Crystal; Symmetry; System; Functional; Result; experimental value
In2PBr; R3m; -; DFT (LDA); "elastic constant C13 13.17 GPa; elastic constant C33 32.58 GPa; elastic constant C44 4.91 GPa; Poisson's ratio (Hill average) 0.330"; -
hexagonal Ti2Sn; #194; pressure: 5 GPa; PET-OMat-S (machine-learned potential); volume 18 Å³ per atom; Ti2Sn (P63/mmc) at ambient pressure: volume = 17.81 Å³/atom (diffraction)
cubic Ti3Sb; #223; -; PET-OMat-S (machine-learned potential); volume 18 Å³ per atom; volume = 17.76 Å³/atom (diffraction)
LiCu3In2; P-3m1; -; PET-MAD-S 1.6 (machine-learned potential); "shear modulus (Hill average) 12.93 GPa; Young's modulus (Hill average) 36.35 GPa; elastic constant C11 70.38 GPa; elastic constant C12 61.97 GPa; elastic constant C13 48.27 GPa; elastic constant C33 132.5 GPa"; -